First-principles data

Crystal  Space group  Method  Result  measured
TaNb2Mo3  P4/mmm  HSE06 hybrid DFT  bulk modulus B0 241 GPa  -
RbAuSe2O8  P-1  DFT (PBEsol)  lowest ω_opt(Γ) (< 0 if imaginary) 34.55 1/cm; average high-frequency dielectric constant 3.324; long-wavelength refractive index n∞ averaged over polarisation directions 1.823  -
Sn3TaC  No. 221  LDA+SOC  mean atomic volume 18.9 Å3/atom  -
Ag2CdGeS3Se  No. 8  PET-OMat-S+D3(BJ) (machine-learned potential)  enthalpy of formation -0.35 eV/atom  -
gallium(III) antimonide  No. 225  r2SCAN meta-GGA  enthalpy of formation 0.06 eV/atom  GaSb (F-43m): formation enthalpy = -45.91 kJ/mol, or -0.2379 eV/atom (298 K, tin solution calorimetry)
BaCuSb  No. 187  DFT-LDA  C44 30.48 GPa; ν_VRH 0.255; polycrystalline longitudinal elastic wave velocity vl 3.889 km/s; transverse acoustic velocity vT in polycrystalline form 2.232 km/s; Debye temperature from elastic constants 245.6 K  -
TiGe2C3  No. 186  DD-r²SCANH  calculated min. direct gap 2.422 eV  -
Mg2YNi2  No. 139  DFT-LDA  lowest ω_opt(Γ) (< 0 if imaginary) 112.2 1/cm  -